First-principles data

1. ordered Sc0.5In0.5N [No. 51]: DFT (PBEsol) ΔEf -0.91 eV atom⁻¹
2. Zn4CdS4Se [No. 160]: DFT (r2SCAN) (remark: doubtful) direction-averaged lattice contribution to the thermal conductivity at 300 K 6.593 W/m·K, κL,c(300 K) 4.045 W/m·K, direction-averaged lattice contribution to the thermal conductivity at 300 K with every element isotopically pure 6.804 W/m·K
3. GeO2 [No. 33], uniaxially strained by +1% along [100]: ωB97X atomic volume 16.0 A^3/atom [measured: unstrained GeO2 (P42/mnm): volume 9.20 Å³/atom (diffraction)]
4. BaGeF6 [No. 148]: DFT (r2SCAN) ΔEf -3.32 eV atom⁻¹
5. AlIn3P2Sb2 [No. 35]: r2SCANh calculated lowest direct bandgap 0.841 eV
6. GaYSi2 [No. 123]: hybrid DFT (HSE06) D(E) averaged from about 0.2 eV below to about 0.2 eV above EF 0.359 states/eV per atom
7. Pt2V [No. 63]: DFT (PBEsol) (remark: without LO-TO splitting) highest optical phonon frequency at Γ 226 1/cm
8. LuWN3 [P21/m]: DFT (r2SCAN) (remark: without LO-TO splitting) highest optical phonon frequency at Γ 961 1/cm
9. SnPbSeTe [No. 11]: hybrid DFT (HSE06) atomic volume 30.8 A^3/atom
10. CdBaTe2 [No. 119]: WC directionally averaged hole effective mass (harmonic mean) 0.220 m₀
11. NiCo2Ge2 [No. 160], uniaxially strained by -1.6% along [11-20]: AM05 D(E) averaged from about 0.2 eV below to about 0.2 eV above EF 0.505 states/eV per atom
12. Cd3Ir2Ag [P4/mmm]: DFT (LDA) ΔEf 0.15 eV atom⁻¹
13. HSbS2 [C2/m]: MACE-MPA-0+D3(BJ) (machine-learned potential) atomic volume 21.5 A^3/atom
14. Pt2AgGa [P4/mmm]: DFT (r2SCAN) a-axis lattice constant 2.893 angstrom, unit cell dimension c 7.355 angstrom, mass density 15.31 g/cm^3, avg. NN distance rNN 2.676 angstrom
15. ZnPt2Au [No. 123]: hybrid DFT (HSE06) D(E) averaged from about 0.2 eV below to about 0.2 eV above EF 0.471 states/eV per atom, average Fermi velocity 6.102 10⁵ m/s, G_VRH 56.22 GPa, Young's modulus E in the Hill approximation 153.8 GPa, single-crystal elastic constant C11 235.7 GPa, single-crystal elastic constant C12 175.0 GPa
16. ordered Mg0.5Zn0.5O [No. 166], uniaxially strained by +1.6% along [0001]: revM06 calculated band gap 6.24 eV [measured: Mg0.5Zn0.5O (alloy): band gap 4.5 eV (film)]